Simulation summary

## NpBr3 (P63/m), +2.4% biaxial strain in the (0001) plane, other dimensions held
HSE06 results
highest spin moment of any atom: 3.850 μ_B
energy relative to the unstrained structure: 5.853 meV atom⁻¹
average in-plane stress (tensile positive): 1.185 GPa

## ordered GeS0.5Se0.5, two-dimensional (2D) nanosheet
HSE06@PBE results
electron affinity: 3.0 eV

## Sc3GeN (Pm-3m)
r2SCAN results
unit-cell edge length a: 4.348 angstrom
ρ: 4.476 g/cm3
mean NN distance: 2.354 angstrom
minimum first-shell distance around Sc: 2.174 angstrom
maximum first-shell bond length around scandium: 2.174 angstrom

## C20H8S2 (P21/c), at 1.5 GPa
SCAN+rVV10 results
computed direct band gap: 1.930 eV

## ZrPt8 (I4/mmm)
PET-OMat-S (machine-learned potential) results
formation enthalpy: -0.5 eV per atom

## C16H6Cl2N4 (P21/c, no. 14), under 2 GPa pressure
r2SCAN results
computed direct band gap: 1.650 eV

## MnFe3Pd3Ni (Pmm2, no. 25)
PBEsol results
DOS spin polarization near EF: -54.30 %
highest spin moment of any atom: 3.420 μ_B

## foordite (tin niobate)
r2SCAN results
strong-absorption edge at α = 10 × 10⁴ cm⁻¹: 2.518 eV
reflectivity R(λ = 589 nm): 24.61 %
optical constant n at 589 nm: 2.961
optical constant n at 193 nm: 1.942
absorption index k at 193 nm: 1.615

## perfluoronaphthalene (C10F8)
HSE06+D3 results
volume per atom: 12 Å³ per atom
measured: volume 11.76 Å³/atom (100 K, diffraction)

## In6GaBi (P4/mmm)
BLYP results
computed VBM–CBM gap: 0.0 eV

## Na3PuO4 (Fmmm, no. 69), under biaxial strain of +3.6% in the (001) plane, other dimensions fixed
SOGGA results
highest spin moment of any atom: 3.313 μ_B

## γ′-Ni3Al (Pm-3m)
HSE06 results
volume per atom: 11 Å³ per atom